D0a TaNi3: calculated and measured properties

### Volume
| source | value | notes |
|---|---|---|
| DFT-LDA | 11.53 Å³/atom | calculated |
| MACE-MPA-0 (machine-learned potential) | 12.36 Å³/atom | calculated |
| MS1 | 11.84 Å³/atom | calculated |
| DFT (PBE) | 12.37 Å³/atom | calculated |
| PET-OMat-S (machine-learned potential) | 12.28 Å³/atom | calculated |
| SevenNet-l3i5 (machine-learned potential) | 12.31 Å³/atom | calculated |
| HISS | 11.79 Å³/atom | calculated |
| r2SCAN meta-GGA | 11.99 Å³/atom | calculated |
| SevenNet-0 (machine-learned potential) | 12.34 Å³/atom | calculated |
| PET-OMAD-S (machine-learned potential) | 11.88 Å³/atom | calculated |
| EAM (force field) | 11.93 Å³/atom | calculated |
| HSE06 hybrid DFT | 11.95 Å³/atom | calculated |
| DFT (PBEsol) | 11.88 Å³/atom | calculated |
| r2SCAN+rVV10 | 11.88 Å³/atom | calculated |
| measured | 12.22 Å³/atom | diffraction |
| measured | 12.34 Å³/atom | diffraction |